Calculated properties

Calculations on cubic YIn₃N₄ [Pm-3m, cubic] with PBE yield a speed of sound (longitudinal, polycrystalline) of 6.120 km/s, a shear sound speed (polycrystalline) of 3.574 km/s and a Debye temperature derived from elastic moduli of 494.8 K.

Calculations on half-Heusler TiPdSn with PET-MAD-S 1.6 (machine-learned potential) yield a speed of sound (longitudinal, polycrystalline) of 4.950 km/s, a shear sound speed (polycrystalline) of 2.597 km/s and a Debye temperature derived from elastic moduli of 320.5 K.

With PBEsol, we obtain for half-Heusler YPdBi a speed of sound (longitudinal, polycrystalline) of 3.946 km/s, a shear sound speed (polycrystalline) of 2.127 km/s and a Debye temperature derived from elastic moduli of 244.2 K.

When unstrained LaN (B1, Fm-3m) is measured, the Debye temperature is 300 K (calorimetric, computed per mole of metal atoms, not per mole of all atoms, low-temperature specific heat). Calculations on cubic LaN [Fm-3m, cubic] (same cell size and shape as TmN) with PET-OMat-S (machine-learned potential) yield a speed of sound (longitudinal, polycrystalline) of 6.383 km/s, a shear sound speed (polycrystalline) of 2.311 km/s and a Debye temperature derived from elastic moduli of 324.8 K.

In the lab, unstrained InN (wurtzite, P63mc) shows a Debye temperature of 660 K (calorimetric, calorimetry). With CHGNet 0.3.0 (machine-learned potential), we obtain for B1 InN (same cell size and shape as ZrN) a speed of sound (longitudinal, polycrystalline) of 5.621 km/s, a shear sound speed (polycrystalline) of 2.182 km/s and a Debye temperature derived from elastic moduli of 319.2 K.

Experiment gives PbTiO3 (P4mm) a Debye temperature of 337 K (polycrystal, calorimetric, specific heat). With PET-MAD-S 1.6 (machine-learned potential), we obtain for cubic PbTiO₃ a speed of sound (longitudinal, polycrystalline) of 6.071 km/s, a shear sound speed (polycrystalline) of 3.416 km/s and a Debye temperature derived from elastic moduli of 491.8 K.

When Pd (Fm-3m) is measured, the longitudinal speed of sound is 4540 m/s (fcc, 293 K), the transverse speed of sound is 2.005 km/s (cubic, 0 K) and the Debye temperature is 278.3 K (polycrystal, calorimetric, Heat capacity at 1.4-4.2 K). With CHGNet 0.3.0 (machine-learned potential), we obtain for Pd a speed of sound (longitudinal, polycrystalline) of 4.203 km/s, a shear sound speed (polycrystalline) of 1.637 km/s and a Debye temperature derived from elastic moduli of 221.8 K.

With PBE, we obtain for VZrC2 [P4/mmm] (on the lattice of HfZrC2) a speed of sound (longitudinal, polycrystalline) of 7.188 km/s, a shear sound speed (polycrystalline) of 4.598 km/s and a Debye temperature derived from elastic moduli of 643.0 K.

Calculations on cubic ZrNi₄Pd [F-43m, cubic] with SevenNet-l3i5 (machine-learned potential) yield a speed of sound (longitudinal, polycrystalline) of 5.503 km/s, a shear sound speed (polycrystalline) of 2.739 km/s and a Debye temperature derived from elastic moduli of 388.4 K.

With PET-OMat-S (machine-learned potential), we obtain for cubic TiMoCo₄ [F-43m, cubic] a speed of sound (longitudinal, polycrystalline) of 6.238 km/s, a shear sound speed (polycrystalline) of 3.506 km/s and a Debye temperature derived from elastic moduli of 506.4 K.

Calculations on L12 LaPd₃ with PET-OMat-S (machine-learned potential) yield a speed of sound (longitudinal, polycrystalline) of 4.078 km/s, a shear sound speed (polycrystalline) of 2.118 km/s and a Debye temperature derived from elastic moduli of 264.8 K.

With SevenNet-0 (machine-learned potential), we obtain for cubic MnCo₃ [Pm-3m, cubic] a speed of sound (longitudinal, polycrystalline) of 4.596 km/s, a shear sound speed (polycrystalline) of 2.570 km/s and a Debye temperature derived from elastic moduli of 388.7 K.

With PET-OMAD-S (machine-learned potential), we obtain for cubic Ti₄C₃N [Pm-3m, cubic] (same cell size and shape as Hf₄C₃N) a speed of sound (longitudinal, polycrystalline) of 7.539 km/s, a shear sound speed (polycrystalline) of 4.737 km/s and a Debye temperature derived from elastic moduli of 678.0 K.

Measurements on AlAs (F-43m) find a longitudinal speed of sound of 5.7 km/s (approximate, derived from GaAs/AlAs superlattice line frequencies with elastic model, along growth axis, Raman folded acoustic phonons). Measurements on AlAs (sphalerite, F-43m) find a Debye temperature of 417 K. Calculations on rock-salt AlAs [Fm-3m] with GFN1-xTB (tight binding) yield a speed of sound (longitudinal, polycrystalline) of 5.254 km/s, a shear sound speed (polycrystalline) of 2.703 km/s and a Debye temperature derived from elastic moduli of 353.6 K.

Measurements on HgSe (F-43m) find a Debye temperature of 151 K (from elastic constants, 10 MHz pulse-echo elastic constants). With PBE, we obtain for tiemannite (HgSe) a speed of sound (longitudinal, polycrystalline) of 2.856 km/s, a shear sound speed (polycrystalline) of 1.351 km/s and a Debye temperature derived from elastic moduli of 144.2 K.

With PBEsol, we obtain for cubic Sc₃GaC [Pm-3m, cubic] a speed of sound (longitudinal, polycrystalline) of 7.464 km/s, a shear sound speed (polycrystalline) of 4.700 km/s and a Debye temperature derived from elastic moduli of 594.0 K.